r2SCAN meta-GGA predicts that the neutral point defect V_Ge in rhombohedral MgGeO3 (space group R32, rhombohedral) (periodic cell with 40 atoms) has a calculated widest gap near the Fermi level of 3.001 eV and a calculated gap between filled and empty levels of 0.000 eV. When undoped MgGeO3 (Pbca) is measured, the optical gap is 5.68 eV (polycrystal, 295 K, diffuse reflectance).
PBE+D3(BJ) predicts that a sheet of Sb2SSeTe (space group P21/m) (2 layers) has a cleavage energy of 0.38 J/m².
GGA-PBEsol gives a (001)-oriented surface of monoclinic Sn4Ni3 (space group C2/m, monoclinic) (slab thickness = 10.0 Å) a mean distance to the nearest neighbour of 2.537 Å, a distance between the film's outermost nuclei of 8.124 Å and a shortest distance between two atoms of 2.465 Å.
PBE+D3(BJ) predicts that the neutral point defect V_Ga (site 1 of 2) in γ-GaSe (periodic cell with 28 atoms) (remark: doubtful) has a net spin moment of the cell of 0.231 μB and a largest spin moment on one atom of 0.028 μB.
r2SCAN meta-GGA gives the neutral point defect Fe_S in arsenopyrite (FeAsS) (periodic cell with 36 atoms) (remark: doubtful) a net spin moment of the cell of 4 μB.
GGA-PBEsol predicts that a (100)-oriented surface of monoclinic CoRuGeSi (space group P2_1, monoclinic) (slab thickness = 4.6 Å) has a surface energy of 2.25 J/m².
DFT-LDA gives a (010)-oriented surface of beta-WP2 (slab thickness = 22.4 Å) a density of states within about 0.2 eV of the Fermi level of 0.297 states/eV per atom.
GGA-PBE predicts that the neutral point defect V_C in rhombohedral HfTiCN (space group R3m, rhombohedral) (periodic cell with 28 atoms) has a density of states within about 0.4 eV of the Fermi level of 0.299 states/eV per atom.
r2SCAN meta-GGA predicts that monoclinic ordered Hf0.5Ti0.5MoSi2 (space group C2/m, monoclinic) has a lattice constant a of 12.73 Å, a lattice constant b of 4.076 Å and a lattice constant c of 4.761 Å.
MACE-MPA-0 (machine-learned potential) gives the neutral point defect V_Al (site 1 of 3) in orthorhombic Al6ZnPd (space group Pmmm, orthorhombic) (32-atom cell, chemical potentials of the pure elements) a defect formation energy of 0.59 eV.
GGA-PBEsol predicts that a (001)-oriented surface of monoclinic LaSrI4 (space group C2/c, monoclinic) (slab thickness = 9.3 Å) has a density of states within about 0.2 eV of the Fermi level of 0.571 states/eV per atom.
SevenNet-0 (machine-learned potential) gives N substituting for O in Y2BiO2 (space group I4/mmm) (under -0.75% of biaxial strain in the (001) plane (on the ordered crystal's own axes), 1 in 10) a substitution energy of 3.84 eV.
r2SCAN meta-GGA gives monoclinic Ge2BiSbTe5 (space group Cm, monoclinic) (remark: doubtful: the k-mesh, or the interpolation on it, may be too coarse) a volume of 32.9 Å³ per atom.
GGA-PBEsol gives Ag4Cu4ZnCd3 (space group Pmm2) a density of 9.346 g/cm³, a mean distance to the nearest neighbour of 2.630 Å, a lattice constant a of 4.937 Å, a lattice constant b of 5.488 Å, a lattice constant c of 7.136 Å and a mean distance from Cd to its 16 nearest neighbours of 3.065 Å.
GGA-PBE predicts that a film, in (11-20) orientation, of PbSrCl4 (film thickness ~8 Å, {110}-oriented with respect to the parent cubic axes) has a calculated smallest direct gap of 3.516 eV.
GGA-PBEsol gives orthorhombic ordered Hf0.25Zr0.75O2 (space group Amm2, orthorhombic) a volume of 11.0 Å³ per atom.